Simulation summary

- CoCa$_{3}$C$_{4}$ [C2/m], +0.5% (100) biaxial strain: DFT-PBEsol volume 14.9 Å³/atom
- Mg3Cu2In [P4/mmm], +1.5% biaxial strain in the (001) plane: HSE12 volume 18.4 Å³/atom
- BiIn$_{2}$Ni$_{3}$ [P6/mmm]: SevenNet-0 (machine-learned potential) volume 18.1 Å³/atom
- Ca4Pt [Pm-3m]: DFT-PBEsol volume 34.9 Å³/atom
- Nb$_{3}$S$_{2}$ [I4/mmm]: rev-vdW-DF2 volume 17.1 Å³/atom
- SnScTe [P4/nmm], P = 4 GPa: PET-OMat-S (machine-learned potential) volume 23.8 Å³/atom
- Hf$_{4}$CN$_{3}$ [Pmmm]: r2SCAN+SOC volume 11.8 Å³/atom
- ordered Cs$_{0.25}$K$_{0.75}$H [I4/mmm], P = 3 GPa: CHGNet 0.3.0 (machine-learned potential) volume 21.6 Å³/atom
- Ni$_{2}$LuB$_{2}$C [I4/mmm], uniaxially strained by +1.5% along [001]: AM05 volume 10.3 Å³/atom
- InSrRb$_{2}$ [P4/mmm]: hybrid DFT (HSE06) volume 57.7 Å³/atom
- AlNaP$_{2}$SeS$_{5}$ [P1]: HSE06+D3 volume 21.7 Å³/atom
- C$_{9}$Si [R3m]: GFN1-xTB (tight binding) volume 6.5 Å³/atom
- FeV [Pm$\bar{3}$m]: DFT (r2SCAN) (remark: doubtful) volume 12.6 Å³/atom [experiment: volume = 12.32 Å³/atom (diffraction)]
- Ba$_{2}$AsI [R3m]: DFT-PBEsol volume 40.2 Å³/atom
- Hg$_{2}$MgS$_{3}$ [P3m1]: hybrid DFT (HSE06) volume 24.9 Å³/atom
- ordered In$_{0.5}$Ga$_{0.5}$S$_{0.5}$Te$_{0.25}$Se$_{0.25}$ [Pm]: DFT-PBEsol volume 24.3 Å³/atom
- InMg$_{9}$Si$_{2}$ [P4/mmm]: DFT (r2SCAN) volume 20.0 Å³/atom
- Pb5C2Ge3 [Cm]: DFT-PBEsol volume 25.7 Å³/atom
- IrSF [R3m]: rVV10 volume 16.4 Å³/atom
- Ca$_{2}$LiPSe [P4/mmm]: SCAN+rVV10 volume 26.0 Å³/atom
- L12 Rh$_{3}$Zr [Pm$\bar{3}$m], +1.2% (111) biaxial strain: hybrid DFT (HSE06) volume 15.2 Å³/atom [experiment: unstrained Rh3Zr (Pm-3m): volume = 15.14 Å³/atom (diffraction)]
- Pd4InGaAl4 [C2/m]: r2SCAN+rVV10 volume 16.6 Å³/atom
- ordered Mg$_{0.5}$Cd$_{0.5}$Se [P4/mmm]: WC volume 21.9 Å³/atom
- MoNbTi$_{3}$Si$_{3}$ [P4mm]: hybrid DFT (HSE06) volume 15.2 Å³/atom